| Compound | Symmetry | Case | Theory | Remark | Result | measured |
|---|---|---|---|---|---|---|
| Li4Ta7PoO22 | R3 | - | r2SCANh | - | total magnetic moment per atom 0.00 μ_B/atom | - |
| Cs₂ZrTi₃O₉ | P6₃/m, no. 176 | - | r2SCANh | - | computed band gap 5.39 eV | - |
| Nb₄Ru₅Sn₄ | P-43m, no. 215 | - | DFT-r2SCAN | - | modulus of elasticity in shear 57 GPa; modulus of elasticity in tension 155 GPa | - |
| SrMo₄Re₂Se₈ | P-1, no. 2 | - | DFT-HSE06 | - | computed Eg (direct) 1.88 eV; computed band gap including spin-orbit coupling 1.67 eV | - |
| Th₄N₅H | P2/m, no. 10 | (001) surface | DFT-r2SCAN | - | specific surface energy 0.75 J/m2 | - |
| Li₃LaN₂ | I-42d, no. 122 | - | DFT-r2SCAN | - | total magnetic moment per atom 0.00 μ_B/atom | - |
| ZnAl₂GeAs₄ | Cmc2₁, no. 36 | - | DFT-r2SCAN | - | modulus of elasticity in shear 43 GPa; modulus of elasticity in tension 108 GPa | - |
| Ag₂MgP₂S₆ | C2/c, no. 15 | - | DFT-HSE06 | - | computed Eg (direct) 3.71 eV | - |
| AgCuGaAlS₄ | P222₁, no. 17 | P_S defect | the study of a defect (r2SCAN+rVV10, against HSE06's band edges) | - | mid-gap defect formation energy in the most favourable chemical-potential limit 0.77 eV | - |
| ScZrFeAl₃ | R3m, no. 160 | - | DFT-r2SCAN | - | modulus of elasticity in shear 81 GPa; modulus of elasticity in tension 194 GPa | - |
| Mo₅O₂S₈ | Cmcm, no. 63 | - | DFT-r2SCAN | - | modulus of elasticity in shear 28 GPa; modulus of elasticity in tension 70 GPa | - |
| Ta₅NbC₆ | C2/m, no. 12 | - | DFT-r2SCAN | - | average volume per atom 11.1 Å3/atom | - |
| Ti₃Mn₃AlSi₂ | P-62m, no. 189 | - | DFT-r2SCAN | - | largest local moment 3.12 μB; spontaneous magnetization 0.60 T; magnitude of the spin polarisation of the Fermi-level density of states 28 %; energetic preference for ferromagnetism over the lowest-lying alternative ordering 141 meV per magnetic atom | - |
| α-germanium monoselenide | Pnma, no. 62 | - | r2SCAN+D4 | - | bulk modulus B0 26 GPa | bulk modulus = 37.9 GPa |
| BaSrSi2N4 | Pbcm | (100) surface | band alignment in G0W0 (on r2SCAN's bands) | - | G0W0 ionization potential of the most stable surface 2.32 eV; G0W0 electron affinity -2.23 eV | - |
| Rb₃AlO₃ | C2/m, no. 12 | - | the Bethe-Salpeter equation (on r2SCAN's bands) | - | BSE-calculated electron–hole binding energy of the lowest-lying spin-singlet exciton 0.716 eV; first bright exciton energy above S1 607 meV; energy of the first non-dark singlet exciton relative to the lowest singlet 80 meV; total oscillator strength f_tot of the first bright exciton 0.64 per nm³; oscillator strength of the first bright exciton along its strongest polarization direction 1.9 per nm³; singlet–triplet energy gap ΔEST 69.5 meV | - |
| Li₆₀AuNb₁₁O₆₀ | P2/m, no. 10 | - | DFT-r2SCAN | - | average volume per atom 9.7 Å3/atom | - |
| PtGa | P213 | - | the RPA on formation and cohesion (on r2SCAN's orbitals) | - | ACFDT-RPA formation energy -0.70 eV per atom; atomisation energy per atom within the random phase approximation (RPA) 4.85 eV per atom | formation enthalpy = -114.6 kJ/mol (298 K, direct synthesis calorimetry) |
| niobia | P4₂/m, no. 84 | - | DFT-r2SCAN | - | mass per unit volume 4.65 g/cc; E_hull (compound itself excluded from the hull) 72 meV per atom; cohesive energy (E_coh) 6.68 eV per atom | Nb2O5 (phase not stated): density = 4.55 g/cm³, cohesive energy = 6.79 eV per atom |
| TaAg₆Al₂ | I4/mmm, no. 139 | (001) surface | PET-MAD, on structures that it relaxed and DFT didn't | on the second side of (001), next to Ag | dissociative adsorption barrier of gas-phase H₂O (MLIP, on MLIP-relaxed structures) 1.06 eV; dissociation barrier of adsorbed H₂O (MLIP, on MLIP-relaxed structures) 1.34 eV; transition-state energy for H₂O dissociation (MLIP energies and geometries) 1.06 eV; dissociative adsorption energy of H₂O with fragments on neighboring sites, relaxed and evaluated with a machine-learned potential 0.32 eV | - |
| RaGe₄O₉ | P-6c2, no. 188 | - | DFT-r2SCAN | - | mass per unit volume 5.43 g/cc; E_hull (compound itself excluded from the hull) 17 meV per atom; cohesive energy (E_coh) 5.10 eV per atom | - |
| brannerite-type CuV2O6 | C2/m | - | r2SCAN+U+rVV10 | - | ΔHf -1.98 eV per atom | - |
| SrAlTaO₅ | C2/c, no. 15 | (100) surface, against: GaN | band alignment (HSE06, as a correction to r2SCAN) | about 0.5 eV more on a face of like energy | ΔEc relative to GaN (HSE06) 1.08 eV | - |
| BaPbHf₂O₆ | Fm-3m, no. 225 | - | DFT-r2SCAN | - | electronic part of the relative permittivity at the r²SCAN level 5.18 | - |
| NiVTcO₇ | P-3, no. 147 | - | r2SCAN+U+rVV10 | - | average volume per atom 12.1 Å3/atom | - |
| ThAgAsO | Cmme | - | DFT-r2SCAN | - | computed band gap 0.50 eV | - |
| PtIn | P6/mmm, no. 191 | (20-21) surface | DFT-r2SCAN | - | electron work function 4.41 eV | - |
| Cu₁₆PdIn₈Al₈S₃₁ | P1, no. 1 | - | r2SCANh | - | ΔHf -0.82 eV per atom | - |
| YZrPt2 | Amm2 | (001) surface | DFT-r2SCAN | - | specific surface energy 1.36 J/m2 | - |
| Zr₂O₂SeS | P4/nmm, no. 129 | Hᵢ defect | the study of a defect (r2SCAN+rVV10, against HSE06's band edges) | - | mid-gap defect formation energy in the most favourable chemical-potential limit 2.05 eV | - |
| NaSr6O6(O2) | P21/m | - | DFT-r2SCAN | - | largest local moment 0.33 μB; spontaneous magnetization 0.00 T; energetic preference for ferromagnetism over the lowest-lying alternative ordering -13 meV per magnetic atom | - |
| Ga4As2O9 | Pmc21 | - | DFT-r2SCAN | - | mass per unit volume 5.20 g/cc; E_hull (compound itself excluded from the hull) 36 meV per atom; cohesive energy (E_coh) 4.62 eV per atom | - |